DFT results

crystal & space group & case & theory & remark & result & observed \\
\hline
Al$_2$MgS$_4$ & Imma, #74 & - & DD-RSH-CAM & - & theoretical excess of the least direct gap over the band gap by DD-RSH-CAM 0.00 eV & - \\
NiBaTeO$_6$ & P312, #149 & - & r2SCAN+U & - & volume 14 Å³/atom & - \\
Ta$_2$Tb$_3$B$_{10}$ & C2/m, #12 & spin-restricted & PBE & - & density 9.71 g/cm³; states at Fermi level 0.14 per eV per atom & - \\
double perovskite ReSr$_2$LiO$_6$ & I4/m, #87 & - & PBE & - & volume 13 Å³/atom & - \\
ordered CaTe$_{0.5}$Se$_{0.5}$ & P6$_3$/mmc, #194 & - & r²SCAN & - & density 4.06 g/cm³; energy above competing phases 34 meV/atom; cohesive energy 4.33 eV/atom & - \\
BiSm$_3$ & Pm$\bar{3}$m, #221 & - & r²SCAN & 4f moments left out & largest atomic moment 0.09 μB; magnetisation 0.04 T; size of the spin polarisation at Fermi level 10 %; lead of parallel spins over the best other order 1 meV per magnetic atom & - \\
Cu$_3$ReHf$_4$ & Im$\bar{3}$m, #229 & - & PBE & - & volume 17 Å³/atom & - \\
scheelite-type ReRbO$_4$ & - & - & evGW0 from r2SCAN & - & least direct gap by evGW0 7.82 eV & - \\
PtScSi & I4$_1$md, #109 & - & r²SCAN & - & volume 18 Å³/atom & - \\
MgVO2 & R-3m & temperature: 1600 & PET-OMat & - & mean linear thermal expansion from 300 K to 1600 K in dynamics under a universal potential 16.2 10⁻⁶/K; largest less least expansion among the cell's axes, from 300 K to 1600 K, in dynamics under a universal potential 4.4 10⁻⁶/K & - \\
AlNaO$_2$ & P3$_1$21, #152 & - & r²SCAN & - & volume 12 Å³/atom & - \\
VRbI$_3$ & P6$_3$/mmc, #194 & - & r2SCAN+rVV10 & - & formation energy -1.2 eV/atom & - \\
Mn$_3$Li$_2$Sb$_2$O$_{12}$ & R$\bar{3}$, #148 & - & r²SCAN & the magnetic order is undecided & largest atomic moment 2.67 μB; magnetisation 0.48 T; lead of parallel spins over the best other order 0.0 meV per magnetic atom & - \\
ZnFeMoO4 & Imma & - & r2SCAN+U & - & formation energy -1.8 eV/atom & - \\
Pd$_3$KBr$_7$ & R3, #146 & - & HSE06 & - & theoretical band gap 2.0 eV & - \\
In$_2$MgS$_4$ & Imma, #74 & - & HSE06 & - & theoretical band gap 2.0 eV & - \\
PoSeS & R3m, #160 & - & r2SCAN+rVV10 & - & density 6.29 g/cm³; energy above competing phases -21 meV/atom; cohesive energy 2.84 eV/atom & - \\
Co$_{21}$Re$_2$B$_6$ & Fm$\bar{3}$m, #225 & - & PBEsol & - & mean linear thermal expansion at 300 K in the full quasi-harmonic approximation by PBEsol 8.0 10⁻⁶/K; share of the other modes' expansion at 300 K that stiffening modes cancel, by PBEsol 0.0 % & - \\
AuCsO$_2$ & Cmcm, #63 & start: r²SCAN & GW (G0W0@r2SCAN) & - & theoretical band gap 4.0 eV & - \\
ZrIBr$_2$ & C2/m, #12 & - & HSEsol & - & theoretical least direct gap 1.37 eV; density 4.70 g/cm³; energy above competing phases 34 meV/atom & - \\
Co$_3$ZnS$_4$ & I$\bar{4}$2m, #121 & double counting: fixed, kelvin: 600 & PBEsol+DMFT at 600 K with a fixed double counting, paramagnetic & - & paramagnet's gap by DMFT 0.0 eV; paramagnet's largest lasting local moment along one axis by DMFT 1.9 μB; largest instantaneous local moment along one axis by DMFT 2.16 μB & - \\
ZrCl3 & P6322 & - & r2SCAN+rVV10 & - & volume 25 Å³/atom & ZrCl3 (C2/m): volume = 40.84 Å³/atom (diffraction) \\
CsAlI4 & I-42m & - & r2SCAN+rVV10 & - & density 3.70 g/cm³; cohesive energy 2.87 eV/atom & - \\
Sn$_2$CaF$_6$ & P4$_2$/m, #84 & - & PBE & - & density 2.56 g/cm³; cohesive energy 4.46 eV/atom & - \\
Hg2NI & P63/mmc & - & HSE06 & - & theoretical band gap 1.5 eV & - \\
VMnO$_4$ & P$\bar{1}$, #2 & - & r2SCAN+rVV10 & - & theoretical least direct gap 0.68 eV & - \\
CaAu3 & Pm-3m & - & PBE & - & volume 20 Å³/atom & - \\
ZnP$_2$O$_6$ & Aea2, #41 & - & DD-r2SCANH with spin-orbit coupling & - & excess of the least direct gap over the band gap by DD-r2SCANH 0.00 eV & - \\
PtThGe & P6$_3$/mmc, #194 & - & r²SCAN & - & formation energy -1.2 eV/atom & - \\
RuRhMnO$_6$ & P4$_2$nm, #102 & - & r²SCAN & - & net magnetic moment 0.2 μB/atom & - \\
SnTc$_2$U & P6$_3$/mmc, #194 & - & PBE & - & formation energy -0.1 eV/atom & - \\
ScNi & Cmcm & (111) surface, no spin & r²SCAN & - & work function 3.6 eV & - \\